Compound; Symmetry; System; Functional; Remark; Result; observed
triclinic Co6Ir5NiW4; P1, #1; close pair; DFT-HSE06; doubtful: the cells may be in different spin or electronic states, so their differences needn't come from the stated change; M_tot per cell 16.27 Bohr magnetons; -
indium antimonide-I; -; -; DFT-HSE06; -; computed electronic band gap 0.25 eV; band gap = 0.16 eV
Hf2V2C3; C2/m; -; DFT-HSE06; -; computed electronic band gap 0.00 eV; -
Hf6PdGa2; P-62m; (10-10) surface, 13.5 Å film; r²SCAN+SOC; -; near-Fermi-level density of states (DOS, window half-width ≈ 0.2 eV) 0.963 states/eV per atom; -
rhombohedral Ag3Na2KP2; R-3m, #166; neutral interstitial H (H_{i}), 32-atom cell, from the pure elements; DFT-HSE06; doubtful: it includes the strain energy of another functional's geometry; defect formation energy 1.08 eV; -
trigonal BiCdKCl6; P312, #149; -; DFT-r2SCAN; -; "computed largest energy gap near the Fermi level 4.425 eV; computed energy of the lowest unoccupied state relative to the highest occupied state 4.425 eV"; -
tetragonal Sn4AgPt3Sr2; P-4m2, #115; -; DFT-PBEsol; -; near-Fermi-level density of states (DOS, window half-width ≈ 0.4 eV) 0.448 states/eV per atom; -
PbCdI4; C2/m; sheet, 1 layer; vdW-DF-cx; -; EA 3.76 eV; -
cubic Zr4N; Pm-3m, #221; S on the N site (SN), 1 in 8; DFT-PBEsol; doubtful; substitution energy 0.72 eV; -
rhombohedral RhLiNa2Cl6; R3, #146; neutral Rh-on-Na antisite defect (RhNa) (site 2 of 2), 30-atom cell, from the pure elements; DFT-PBEsol; doubtful; defect formation energy 4.61 eV; -
trigonal CoFe5Mn2; P3m1, #156; (11-20) face, 4.9 Å film; DFT-HSE06; doubtful: the cells may differ in a second way, such as a distortion that only some of them made, so their differences needn't come from the stated change; work function φ 3.80 eV; -
alpha-SnO; P4/nmm; Br substituting for O, 1 in 16; r²SCAN+rVV10; -; substitution energy 4.01 eV; -
WPt12; Im-3; (001) surface, 7.4 Å film; DFT-r2SCAN; -; specific surface energy 1.86 J m-2; -
cotunnite HfO2; Pnma; W substituting for Hf, 1 in 8; DD-PBE0; doubtful; computed largest energy gap near the Fermi level 2.337 eV; undoped HfO2 (phase not stated): band gap = 5.78 eV
hexagonal CoMn3; P63/mmc, #194; Fe on the Mn site (FeMn), 1 in 18; DFT-PBEsol; -; near-Fermi-level density of states (DOS, window half-width ≈ 0.4 eV) 1.079 states/eV per atom; -
hexagonal SnPd2Ca; P63/mmc, #194; -; SOGGA; -; near-Fermi-level density of states (DOS, window half-width ≈ 0.4 eV) 0.510 states/eV per atom; -
trigonal Zn7CdS6Te2; P3m1, #156; I on the Te site (ITe) (site 1 of 2), 25% I; DFT-r2SCAN; -; "M_tot per cell 0.959 Bohr magnetons; max. atomic spin moment ms 0.238 Bohr magnetons"; -
trigonal Cd2ZnBe3Se3Te3; P31m, #157; -; TPSSh; -; computed electronic band gap 2.20 eV; -
tetragonal InRh2V2; I4/mmm, #139; -; DFT-HSE06; -; V/N 14.6 Å^3/atom; -
trigonal WCrCN; P3m1, #156; (11-20) face, 4.2 Å film; PBEsol+SOC; -; work function φ 4.50 eV; -
rhombohedral Sc2PTe2; R-3m, #166; sheet, 2 layers; r²SCAN-L; -; work function φ 5.57 eV; -
orthorhombic Cd2SSe; Pmmn, #59; -; PET-OMAD-S (machine-learned potential); -; formation energy per atom -0.50 eV per atom; -
CoPt; P4/nmm; (001) surface, 21.7 Å film; DFT (LDA); doubtful: it includes the strain energy of another functional's geometry; specific surface energy 2.41 J m-2; -
wurtz-stannite copper zinc silicon sulfide; -; Sn on the Zn site (SnZn), 1 in 4; PET-OMat-S (machine-learned potential); -; substitution energy 1.51 eV; -